According to PET-OMAD-S+D3(BJ) (machine-learned potential), ordered Sc0.375In0.25Al0.375N (Cm, monoclinic) (ordering with Cm symmetry, 50% of pairs unlike) has a ΔE relative to the C2/m ordered structure (33% unlike pairs) of 0.989 meV atom⁻¹. At the PBE level, rubidium nickel bromide (RbNiBr3) (P6_3/mmc, hexagonal) (with the lattice vectors of RbNiCl3) shows a net magnetization of 0.40 μ_B/atom. At the PBEsol level, NaAuC2N2 (R-3) (at 2.5 GPa) shows a cell volume per atom of 15.5 Å3/atom. According to r2SCAN, Sb2RuFeO6 (C2/m, monoclinic) has a net magnetization of 0.60 μ_B/atom. According to PET-OMat-S (machine-learned potential), Au (Fm-3m) has a cell volume per atom of 17.9 Å3/atom. Measurements on it find a volume of 16.88 Å³/atom (293 K, diffraction). According to PBE, intermetallic Fe3CoPtNi (P3m1, trigonal) (biaxial ε_∥ = -2.25%, (0001) plane) has a net magnetization of 1.67 μ_B/atom. According to r²SCAN+D3(BJ)+SOC, Cs2AgInCl6 double perovskite (Fm-3m, cubic) (remark: doubtful) has a hole eff. mass (directional harmonic avg.) of 0.706 m0. According to PBEsol, ordered PtPdSi0.5Ge1.5 (Pm, monoclinic) has a near-Fermi-level density of states (DOS, window half-width ≈ 0.2 eV) of 0.264 states/eV per atom. At the r2SCAN level, InAl4Sb5 (R3m) shows a calculated minimum direct energy gap of 1.206 eV. At the PBE level, intermetallic MoRh (R-3m, rhombohedral) ((0001) biaxial strain, ε_∥ = +2%, ε_⊥ = 0) shows a calculated E_g of 0.00 eV. As measured, unstrained MoRh (phase not stated) has a band gap of 0 eV (a metal, no gap). According to PBE, Cu3Sn (Pm-3m) has a near-Fermi-level density of states (DOS, window half-width ≈ 0.2 eV) of 0.276 states/eV per atom and a mean Fermi speed of 10.97 10⁵ m/s. According to LDA, lithium palladium oxide (Li2PdO2) (C2/m, monoclinic) has a calculated E_g of 0.00 eV. At the PBEsol level, GaScO3 (R-3) shows a ρ_calc of 5.098 g/cc, a mean nearest-neighbour (NN) spacing of 1.968 angstrom, a lattice constant a of 5.157 angstrom, a unit-cell edge length c of 13.80 angstrom and a ⟨d⟩ from the Sc site to its 6 NNs of 2.113 angstrom. At the PBE+D3 level, BAlP2 (R3m) shows a calculated minimum direct energy gap of 1.494 eV. According to PBEsol, intermetallic MnRh (Pm-3m, cubic) has a bulk modulus B_0 of 207 GPa. At the PBEsol level, ordered MnGa0.5Al0.5In (P4mm, tetragonal) (remark: not the ground state) shows a net magnetization of 0.71 μ_B/atom. At the PBE level, L12 TaCo3 (Pm-3m, cubic) (remark: without LO-TO splitting) shows a highest Γ-point phonon frequency of 257 cm^-1. At the PBEsol level, zinc-blende CdO shows a Hill shear modulus of 15.40 GPa, a Hill-averaged Young's modulus of 44.05 GPa, an elastic tensor component C11 of 112.8 GPa, an elastic tensor component C12 of 100.8 GPa and an elastic tensor component C44 of 28.38 GPa. At the HSE06 level, TaNb2AsO10 (Pm, monoclinic) shows a calculated E_g of 1.77 eV. According to PBE+D3(BJ), ordered In0.5Ga0.5S0.5Se0.5 (P3m1, trigonal) (biaxial ε_∥ = -2.4%, (0001) plane) has a strain component in the direction normal to (0001) of 1.486 %. According to r2SCAN, potassium scandium titanium oxide (KScTi2O6) (P4/mmm, tetragonal) has a formation energy from the elements of -3.08 eV per atom. According to PBE, WPdSi (I4mm) has a ρ_calc of 12.16 g/cc, a mean nearest-neighbour (NN) spacing of 2.566 angstrom, a lattice constant a of 2.932 angstrom, a unit-cell edge length c of 10.11 angstrom and a ⟨d⟩ from the Pd site to its 10 NNs of 2.757 angstrom. According to PBEsol, cubic perovskite CsCaF3 (Pm-3m) has a bulk modulus B_0 of 54 GPa. Experiment gives it a bulk modulus of 50.9 GPa (from measured elastic constants). According to PW91, titanium niobium silicide (TiNbSi4) (F222, orthorhombic) has a near-Fermi-level density of states (DOS, window half-width ≈ 0.2 eV) of 0.266 states/eV per atom. According to PBE, intermetallic CoPd (P-6m2, hexagonal) (with the lattice vectors of CoAg) (remark: doubtful) has a near-Fermi-level density of states (DOS, window half-width ≈ 0.2 eV) of 1.241 states/eV per atom. At the PET-MAD-S 1.6 (machine-learned potential) level, lanthanum nickel phosphide (LaNi2P2) (I4/mmm, tetragonal) ([110] axis strained uniaxially by +2%) (remark: doubtful: it relaxed to a cell whose proportions differ from the given one's by over 8%) shows an energy relative to the unstrained structure of 2.597 meV atom⁻¹ and an applied uniaxial stress (σ > 0 for tension) of 2.652 GPa. At the PBEsol level, MnSe (Fm-3m) (at 3 GPa) shows a cell volume per atom of 17.3 Å3/atom. Experimentally, MnSe (P63mc) at ambient pressure has a volume of 24.70 Å³/atom (diffraction). At the PET-OMat-S (machine-learned potential) level, InBSb2 (P3m1, trigonal) shows a Hill shear modulus of 15.70 GPa, a Hill-averaged Young's modulus of 42.51 GPa, an elastic tensor component C11 of 61.23 GPa, an elastic tensor component C12 of 28.76 GPa, an elastic tensor component C13 of 50.94 GPa and an elastic tensor component C33 of 92.54 GPa. At the rev-vdW-DF2 level, TiSiC2 (R3m, rhombohedral) shows a lowest Γ-point phonon frequency excluding acoustic modes (imaginary reported as negative) of 169.8 cm^-1. At the PBEsol level, NaYGe2O6 (P4/mmm, tetragonal) shows a calculated minimum direct energy gap of 2.071 eV. At the PBE level, CaOsO3 (I4/mcm) (+1.5% uniaxial strain along [110]) shows a cell volume per atom of 12.1 Å3/atom. At the PBEsol level, calcium tin oxide (Ca2SnO4) (P2_1/c, monoclinic) shows a cell volume per atom of 15.1 Å3/atom. Experimentally, Ca2SnO4 (Pbam) has a volume of 13.02 Å³/atom (diffraction).